{"formula": "orthorhombic GeSe", "case": "2D sheet, 1-layer slab", "xc": "DFT (LDA)", "CBM depth below vacuum [eV]": 3.9, "measured": "GeSe (Pnma): electron affinity 4.27 eV (ionisation energy less the band gap)"}
{"formula": "GaN", "case": "(110) surface slab, ~11 Å thick", "xc": "MS2", "CBM depth below vacuum [eV]": 4.2}
{"formula": "GeBi2Te4", "sg": "R-3m", "case": "sheet, 2 layers", "xc": "LDA+SOC", "CBM depth below vacuum [eV]": 5.0}
{"formula": "ZrTiO4 (001)", "sg": "P2_1", "case": "5.1 Å thick film", "xc": "DFT-PBE", "CBM depth below vacuum [eV]": 1.9}
{"formula": "InGa4P5", "sg": "Cm", "case": "(010) surface, 5.8 Å film", "xc": "HSE06@PBE", "CBM depth below vacuum [eV]": 4.7}
{"formula": "rock-salt CaSe", "sg": "Fm-3m", "case": "(001) surface, 5.9 Å film", "xc": "HSE06@PBE", "CBM depth below vacuum [eV]": 1.8, "measured": "CaSe (Fm-3m): electron affinity 2.32 eV (temperature dependence of conductivity and thermionic emission)"}
{"formula": "HfTiO4", "sg": "I41md", "case": "(110) surface, 4.7 Å film", "xc": "DFT-PBE", "CBM depth below vacuum [eV]": 4.0}
{"formula": "YInN2 (001)", "sg": "I4_1/amd", "case": "7.0 Å thick film", "xc": "hybrid DFT (HSE06)", "remark": "doubtful: the step to a band edge, which was taken from another method's bands, may not hold here", "CBM depth below vacuum [eV]": 3.7}
{"formula": "HfSSe", "sg": "P3m1", "case": "2D sheet, 1-layer slab", "xc": "DFT-PBE", "CBM depth below vacuum [eV]": 5.1}
{"formula": "InAlN2", "sg": "Pmc21", "case": "(010) surface, 5.8 Å film", "xc": "DFT-PBE", "CBM depth below vacuum [eV]": 4.0}
{"formula": "K4BePAs", "sg": "R3m", "case": "(11-20) surface, 8.5 Å film", "xc": "RPBE+D3", "CBM depth below vacuum [eV]": 2.4}
{"formula": "CdMgS2 (11-20)", "sg": "P3m1", "case": "8.2 Å thick film", "xc": "HSE06@PBE", "CBM depth below vacuum [eV]": 3.6}
{"formula": "GeSSe", "sg": "P3m1", "case": "2D sheet, 1-layer slab", "xc": "PBE+D3(BJ)", "remark": "doubtful", "CBM depth below vacuum [eV]": 5.5}
{"formula": "Si-I (111)", "case": "H-terminated 15.8 Å slab", "xc": "DFT-PBE", "CBM depth below vacuum [eV]": 3.8}
{"formula": "rock salt BaSe (001)", "sg": "Fm-3m", "case": "16.7 Å thick film", "xc": "PBE+D3", "CBM depth below vacuum [eV]": 2.3, "measured": "BaSe (cubic, Fm-3m): electron affinity 0.95 eV (298 K)"}
{"formula": "BiSb3Te6", "case": "2D sheet", "xc": "DFT-PBEsol", "CBM depth below vacuum [eV]": 4.3}
{"formula": "ZrSSe", "sg": "P3m1", "case": "2D sheet, number of layers: 4", "xc": "DFT (LDA)", "remark": "doubtful", "CBM depth below vacuum [eV]": 5.5}
{"formula": "chalcopyrite ZnSiAs2 (110)", "case": "4.0 Å thick film", "xc": "HSE03", "CBM depth below vacuum [eV]": 4.2}
{"formula": "rock-salt AgBr", "sg": "Fm-3m", "case": "(001) surface, 14.6 Å film", "xc": "DFT-PBE", "CBM depth below vacuum [eV]": 4.6, "measured": "AgBr (Fm-3m): electron affinity 3.5 eV (p-type)"}
{"formula": "AlBN2 (11-20)", "sg": "P3m1", "case": "7.1 Å thick film", "xc": "DFT-PBEsol", "CBM depth below vacuum [eV]": 2.5}
{"formula": "BN", "sg": "P-6m2", "case": "2D sheet, number of layers: 2", "xc": "rev-vdW-DF2", "remark": "doubtful", "CBM depth below vacuum [eV]": 1.7, "measured": "BN (cubic, F-43m): electron affinity -0.3 eV"}
{"formula": "GaSe", "case": "2D sheet, at an in-plane biaxial strain of -1%", "xc": "PBE+D3(BJ)", "CBM depth below vacuum [eV]": 3.5}
{"formula": "zinc blende AlSb (110)", "case": "6.6 Å thick film", "xc": "revPBE+D3", "CBM depth below vacuum [eV]": 4.7, "measured": "electron affinity 3.6 eV (single crystal, (110) face, 300 K)"}
{"formula": "In2GaS3", "case": "2D sheet", "xc": "HSE06@PBE", "CBM depth below vacuum [eV]": 4.2}